* monoclinic SnGe4O9 (C2), Sn_Ge (q = 0) defect (site 1 of 3), 28-atom cell: r²SCAN computed max. energy gap near EF 3.744 eV, computed gap between the highest occupied and lowest unoccupied levels 3.744 eV
* cubic TiMnPtAl (F-43m), vanadium replacing titanium, 1 in 8: v2-sregTM computed max. energy gap near EF 0.401 eV, computed gap between the highest occupied and lowest unoccupied levels 0.000 eV
* Sr-åkermanite (Sr2MgSi2O7), Lu_Sr defect, 1 in 8: r2SCAN+rVV10 computed max. energy gap near EF 5.053 eV, computed gap between the highest occupied and lowest unoccupied levels 0.000 eV [measured: undoped Sr2MgSi2O7 (P-421m): optical gap = 7.0 eV (roughly, between 10 K and room temperature, from the excitation spectra of Eu²⁺)]
* perovskite ZnGeO3 (Pnma): HISS computed max. energy gap near EF 5.437 eV, computed gap between the highest occupied and lowest unoccupied levels 5.437 eV
* trigonal TiSnS2Se2 (P-3m1): TASK computed max. energy gap near EF 0.313 eV, computed gap between the highest occupied and lowest unoccupied levels 0.313 eV
* orthorhombic SrBi2S4 (Cmcm), As_S defect (next to 4 Bi), 1 in 16: DD-RSH-CAM (remark: doubtful: the cell's symmetry or starting geometry may have kept it from a lower structure) computed max. energy gap near EF 0.707 eV, computed gap between the highest occupied and lowest unoccupied levels 0.707 eV
* InBr2 (Pnna), Ga substituting for In (4-fold site), 1 in 16: GGA-PBEsol computed max. energy gap near EF 1.910 eV, computed gap between the highest occupied and lowest unoccupied levels 1.910 eV
* Mg6SiO8 (Fm-3m), Al substituting for Mg, 1 in 12: DFT-LDA computed max. energy gap near EF 4.618 eV, computed gap between the highest occupied and lowest unoccupied levels 0.000 eV
* tetragonal Ag2InAsTe4 (I-4), P_As defect, 1 in 4: r²SCAN computed max. energy gap near EF 0.618 eV, computed gap between the highest occupied and lowest unoccupied levels 0.618 eV
* Ga8P3As5 (P2), neutral P-on-As antisite (site 2 of 3), 32-atom cell: HSE computed max. energy gap near EF 1.886 eV, computed gap between the highest occupied and lowest unoccupied levels 1.886 eV
* orthorhombic BaY2O4 (Cmcm), H_i (q = 0) defect, 28-atom cell: r²SCAN computed max. energy gap near EF 3.282 eV, computed gap between the highest occupied and lowest unoccupied levels 0.000 eV
* Rb4HCl3 (Cmmm): HSE computed max. energy gap near EF 4.709 eV, computed gap between the highest occupied and lowest unoccupied levels 4.709 eV
* orthorhombic K2Ag2ZrTe4 (C222), vanadium replacing zirconium, 1 in 4: HSE computed max. energy gap near EF 1.296 eV, computed gap between the highest occupied and lowest unoccupied levels 1.296 eV, total spin magnetic moment of the cell 1 μB, maximum local spin moment 1.431 μB
* rhombohedral MgZn6O7 (R3): HSE computed max. energy gap near EF 2.767 eV, computed gap between the highest occupied and lowest unoccupied levels 2.767 eV
* monoclinic CdBiS2Cl (C2/m), I_Cl defect, 1 in 6: LC-ωPBE computed max. energy gap near EF 7.231 eV, computed gap between the highest occupied and lowest unoccupied levels 7.231 eV
* monoclinic ThTa2O7 (C2/m), F_O defect (site 1 of 7), 1 in 28: r²SCAN computed max. energy gap near EF 3.300 eV, computed gap between the highest occupied and lowest unoccupied levels 0.000 eV
* LaFeAl2O6 (R3), neutral Fe-on-Al antisite (site 2 of 2), 40-atom cell: GGA-PBEsol (remark: not the ground state; doubtful) computed max. energy gap near EF 0.381 eV
* triclinic Na2H4NiSe2O10 (P-1), N_O defect (site 4 of 5), 1 in 20: HSE computed max. energy gap near EF 2.815 eV, computed gap between the highest occupied and lowest unoccupied levels 2.815 eV, total spin magnetic moment of the cell 5 μB, maximum local spin moment 1.775 μB
* BaSrBiSbO6 (R3), La substituting for Ba, 1 in 4: r²SCAN computed max. energy gap near EF 2.418 eV, computed gap between the highest occupied and lowest unoccupied levels 0.000 eV
* rhombohedral Cd7STe6 (R3m): HSE computed max. energy gap near EF 1.185 eV, computed gap between the highest occupied and lowest unoccupied levels 1.185 eV
* monoclinic Cu3Ga3Se2Te4 (C2), Pb_Cu defect (site 1 of 3), 1 in 6: HSE computed max. energy gap near EF 0.483 eV, computed gap between the highest occupied and lowest unoccupied levels 0.000 eV
* rhombohedral Li2TiTeO6 (R3): TM computed max. energy gap near EF 2.691 eV, computed gap between the highest occupied and lowest unoccupied levels 2.691 eV [measured: Li2TiTeO6 (Pnn2): band gap = 3.67 eV]
* trigonal Mg2Cd3HgTe6 (P3m1), In_Hg defect, 1 in 4: BEEF-vdW (remark: doubtful: the moment doesn't fit the electron count, so bands are partly filled on this k-mesh) computed max. energy gap near EF 0.529 eV, computed gap between the highest occupied and lowest unoccupied levels 0.000 eV
* InNbO4 (P2/c), Lu substituting for Nb, 25% Lu: HSE computed max. energy gap near EF 2.909 eV, computed gap between the highest occupied and lowest unoccupied levels 1.540 eV, total spin magnetic moment of the cell 2 μB, maximum local spin moment 0.788 μB